Computed values

Cs<sub>2</sub>LiAlCl<sub>6</sub> (space group Fm-3m); r2SCAN; net spin moment: 0.00 μB per atom
CdMnTe<sub>2</sub> (space group P-4m2); r2SCAN+rVV10; enthalpy of formation: -0.53 eV/atom
CuZn<sub>6</sub>Be<sub>6</sub>SnS<sub>14</sub> (space group P1); r2SCANh; calculated electronic band gap E<sub>g</sub> with SOC included: 1.31 eV; calculated density: 3.62 g/cm3; decomposition energy (negative if stable): 90 meV per atom
(N<sub>2</sub>O)(SO<sub>2</sub>F<sub>2</sub>)<sub>2</sub> (space group P1), (001) face; r2SCAN+rVV10 (remark: may be polar); E<sub>surf</sub>: 0.14 J m-2
inverse spinel CdIn<sub>2</sub>S<sub>4</sub> (space group Imma); r2SCANh; calculated smallest direct gap: 1.35 eV; calculated electronic band gap E<sub>g</sub> with SOC included: 1.35 eV; calculated density: 4.84 g/cm3; decomposition energy (negative if stable): 53 meV per atom [experiment: CdIn2S4 (Fd-3m): smallest direct gap 2.5 eV (300 K, reflectivity); CdIn2S4 (spinel, Fd-3m): band gap 2.3 eV, density 4.93 g/cm³]
Hg3Al2Sn6I16Cl8 (space group P-1); HSE06+D3; mean atomic volume: 36.0 Å³ per atom
Tb<sub>6</sub>Mg<sub>23</sub> (space group Fm-3m), compare: mixture; PBEsol (remark: 4f levels left out); volume V from the PBE functional revised for solids (PBEsol): 24.33 Å³ per atom; E<sub>form</sub> at the PBEsol level: -0.039 eV/atom
GaAl<sub>3</sub>N<sub>4</sub> (space group Cm), (31-3) face; r2SCAN; E<sub>surf</sub>: 2.37 J m-2
Sb(SO<sub>4</sub>)F<sub>3</sub> (space group P2<sub>1</sub>3); r2SCAN+rVV10, averaged at 300 K (remark: or more); direction-averaged hole mass: 50.00 m_0
tetragonal RaTiN2 (space group P4/nmm); r2SCAN+rVV10; net spin moment: 0.00 μB per atom
Li<sub>2</sub>Mg<sub>3</sub>W<sub>5</sub>N<sub>10</sub> (space group R3m), (0001) face; the study of adsorption in HSE06 (starting from r2SCAN's structures) (remark: on one of two sides that nearly tie); HSE06 adsorption energy of H: -1.57 eV; HSE06 adsorption energy of Cl: -0.04 eV; hydrogen adsorption energy minus chlorine adsorption energy with the HSE06 hybrid functional: -1.54 eV
Rb<sub>31</sub>Ga(BF<sub>4</sub>)<sub>2</sub>Br<sub>24</sub>Cl<sub>6</sub> (space group R3m); r2SCAN+rVV10; calculated density: 3.32 g/cm3; decomposition energy (negative if stable): 20 meV per atom; E<sub>coh</sub> per atom: 3.47 eV/atom
Mn<sub>2</sub>Ge (space group P6<sub>3</sub>/mmc), (11-20) face, slab: large; r2SCAN; ΔE_H* (r2SCAN): -0.50 eV; ΔE_Cl* (r2SCAN): -1.77 eV; difference in adsorption energies (H minus Cl) at the r²SCAN level: 1.27 eV
Zr<sub>2</sub>TaAlC<sub>2</sub> (space group P6<sub>3</sub>/mmc); r2SCAN; G: 119 GPa; Young's modulus of elasticity: 289 GPa
Mn<sub>3</sub>ZnN antiperovskite, double counting: fixed, kelvin: 600; r2SCAN+DMFT at 600 K with a fixed double counting, paramagnetic; DMFT spectral gap in the paramagnetic state: 0.0 eV; largest unscreened (instantaneous) local moment along one axis within DMFT: 3.01 Bohr magnetons
AgSbO3 (space group C2/m); r2SCAN; mean atomic volume: 14.3 Å³ per atom [experiment: AgSbO3 (Fd-3m): volume 13.44 Å³/atom (298 K, diffraction)]
ErMn<sub>2</sub>Si<sub>2</sub> (space group I4/mmm); r2SCAN; mean atomic volume: 15.5 Å³ per atom
Cu<sub>14</sub>Hg<sub>6</sub>CdIn<sub>13</sub>BS<sub>35</sub> (space group P1); r2SCANh; net spin moment: 0.00 μB per atom
SbAs<sub>7</sub>O<sub>20</sub> (space group P1); r2SCAN+rVV10; enthalpy of formation: -1.30 eV/atom
TlAgF<sub>2</sub> (space group Pnma); r2SCAN; enthalpy of formation: -1.52 eV/atom
Cd8Sb2Te5 (space group C2/c); r2SCAN+rVV10; net spin moment: 0.00 μB per atom
Zr10InGa3C6Sb (space group P3m1); PBEsol; B<sub>0</sub>: 139 GPa
AlRhBr<sub>2</sub>Cl<sub>4</sub> (space group C2/c); r2SCAN+rVV10; enthalpy of formation: -1.27 eV/atom
Na<sub>6</sub>HgTe<sub>3</sub> (space group I4/mmm); G0W0 with spin-orbit coupling; calculated band gap: 2.28 eV